Simulation summary

Zn2Si3O8 [C2/m] was studied in GW (G₀W₀@r2SCAN), where its calculated width of the largest electronic gap close to EF equals 6.078 eV and its calculated energy gap between occupied and unoccupied states equals 6.078 eV.

Within RS-DDH, trirutile-type NiTa2O6 is found to have a calculated width of the largest electronic gap close to EF of 4.120 eV, a calculated energy gap between occupied and unoccupied states of 4.120 eV and a largest on-site spin moment of 1.732 Bohr magnetons. Experiment gives NiTa2O6 (P42/mnm) an ordered moment of 1.6 μB (for Ni, 1.5 K, neutron powder diffraction).

A neutral In-on-Ga antisite in In3GaP4 [Pmm2] (32-atom cell) was studied in HSEsol, where its calculated width of the largest electronic gap close to EF equals 1.494 eV and its calculated energy gap between occupied and unoccupied states equals 1.494 eV. As measured, In0.75Ga0.25P (P63mc) has a band gap of 1.6 eV (nanostructure, 10 K, photoluminescence assigned to band-to-band emission).

Cd_Ge (5-fold site) in post-titanite CaGe2O5 (1-in-8 replacement) was studied in HSE06, where its calculated width of the largest electronic gap close to EF equals 3.177 eV and its calculated energy gap between occupied and unoccupied states equals 1.267 eV.

1T-PtS2 [P-3m1] was studied in LDA, where its calculated width of the largest electronic gap close to EF equals 0.505 eV and its calculated energy gap between occupied and unoccupied states equals 0.505 eV. In the lab, PtS2 (P-3m1) shows a band gap of 0.7 eV (powder, quoted from Hulliger).

Within WC, P_S in SrCuSF [P4/nmm] (1-in-8 replacement) is found to have a calculated width of the largest electronic gap close to EF of 1.558 eV and a calculated energy gap between occupied and unoccupied states of 0.000 eV. In experiments on undoped SrCuSF (P4/nmm), the band gap is 3.1 eV.

Within HISS, As substituting for P in BaHfP2O8 [C2/m] (1 in 6) is found to have a calculated width of the largest electronic gap close to EF of 7.751 eV and a calculated energy gap between occupied and unoccupied states of 7.751 eV.

Within DD-RSH-CAM, V_Ag⁰ (site 2 of 2) in Ag2GaAlO4 (silver gallium aluminum oxide) [I-4] (cell size N_atoms = 32) (remark: doubtful: the run may have ended in a false, metastable or unconverged electronic or spin state) is found to have a calculated width of the largest electronic gap close to EF of 2.289 eV, a calculated energy gap between occupied and unoccupied states of 0.000 eV and a largest on-site spin moment of 0.272 Bohr magnetons.